IrCoNiAl3 in P4mm was studied in PBEsol, where its volumetric mass density equals 8.873 g/cm^3, its mean nearest-neighbour distance equals 2.491 Å, its a equals 2.920 Å, its unit-cell parameter c equals 8.576 Å and its mean Co-site bond distance (CN = 14) equals 2.653 Å.
Ga5PAs4 in R3m (under biaxial strain of +1.5% in the (0001) plane, other dimensions fixed) was studied in GFN1-xTB (tight binding), where its elastic strain energy equals 4.466 meV atom⁻¹ and its direction-averaged in-plane stress σip (positive for tension) equals 1.960 GPa.
Within GFN1-xTB (tight binding), wurtzite SiGe in P63mc is found to have a VRH shear modulus G of 37.50 GPa, an aggregate Young's modulus Y (VRH) of 96.54 GPa and a ΔE (vs. Pmna phase) of 31.61 meV atom⁻¹.
Within EAM (force field), Mo3Al in Immm (+3% shear strain between [010] and [001]) is found to have an elastic strain energy of 3.445 meV atom⁻¹ and a shear stress of 2.268 GPa.
Within SevenNet-l3i5 (machine-learned potential), Ru4GeSi3 in Pm is found to have a formation enthalpy of -0.51 eV/atom.
rock salt InTe (pressurized to 4.5 GPa) was studied in PBE, where its calculated band-gap energy equals 0.00 eV. In the lab, InTe (tetragonal TlSe-type, I4/mcm) at ambient pressure shows a band gap of 0.4 eV (77 K, scanning tunnelling spectroscopy).
Within r²SCAN, ZrO2 in Pca21 (-1% biaxial strain parallel to (001)) is found to have a calculated band-gap energy of 4.39 eV. Experimentally, unstrained ZrO2 (phase not stated) has a band gap of 5.6 eV.
CrTaS4 in P-6m2 (pressurized to 2 GPa) was studied in optB88-vdW, where its atomic volume equals 17.5 Å^3/atom.
In2AlGaPAs3 in R3m was studied in PBE, where its formation enthalpy equals -0.30 eV/atom.
HgMnS2 in R3m was studied in SevenNet-0 (machine-learned potential) (remark: not the ground state), where its atomic volume equals 24.5 Å^3/atom.
An ultrathin sheet of WMoS4 was studied in PBE (remark: doubtful: the gap is so narrow that the bands may be crossed or inverted), where its calculated minimum vertical band gap equals 0.031 eV.
Li4BaMgSi2 in Pmm2 was studied in PBEsol, where its formation enthalpy equals -0.21 eV/atom.
GeGaInSe4 in I-4m2 was studied in MACE-MPA-0 (machine-learned potential), where its formation enthalpy equals -0.28 eV/atom.
Within r²SCAN, WPb2 in P6222 (pressurized to 1.5 GPa) is found to have a density of states within about 0.2 eV of the Fermi energy of 0.554 states/eV per atom.
Pd3Ga7 in Im-3m was studied in r²SCAN, where its calculated band-gap energy equals 0.00 eV.
Within revTPSS, Fe5B2Si in I4/mcm is found to have a net magnetic moment μ of 1.18 μB per atom. Measurements on Fe5B2Si (I4/mcm) find a saturation moment per atom of 1.133 μB (tetragonal Cr5B3 type, ceramic, 5 K, SQUID magnetometry).
MgZnO2 in P3m1 (-0.8% uniaxial strain along [0001]) was studied in rigid-ion Morse (force field), where its atomic volume equals 11.8 Å^3/atom.
Within r²SCAN, Y2O3 in Ia-3 (with the lattice vectors of In2O3) is found to have a mean nearest-neighbour distance of 2.150 Å and a mean Y-site bond distance (CN = 6) of 2.195 Å.
CuCl2 in P4/mmm was studied in PBE+D3(BJ), where its a equals 4.494 Å, its volumetric mass density equals 2.962 g/cm^3, its mean nearest-neighbour distance equals 2.247 Å and its min. NN distance for Cu equals 2.247 Å. Experimentally, CuCl2 (tolbachite, C2/m) has a density of 3.42 g/cm³ (X-ray).
Rb2MgFeF6 in R-3m was studied in r²SCAN, where its net magnetic moment μ equals 0.40 μB per atom.
BaGaGeH in P3m1 (+3% biaxial strain parallel to (11-20)) was studied in PBE, where its elastic strain energy equals 10.42 meV atom⁻¹ and its direction-averaged in-plane stress σip (positive for tension) equals 2.503 GPa.
Be3B2O6 in P42/mnm (-3% [100] uniaxial strain, lateral dimensions fixed) was studied in PBEsol, where its mean nearest-neighbour distance equals 1.525 Å, its shortest O nearest-neighbour distance equals 1.451 Å and its first-shell O bond distance (max.) equals 1.470 Å.
Within PBE, In3GaO6 in R3 (+2.4% [0001] uniaxial strain, lateral dimensions fixed) is found to have an elastic strain energy of 4.100 meV atom⁻¹ and a uniaxial stress (tension positive) of 5.067 GPa.
Within rigid-ion Morse (force field), ZrSi2O6 in C222 (-1% uniaxial strain along [100]) is found to have an atomic volume of 17.7 Å^3/atom.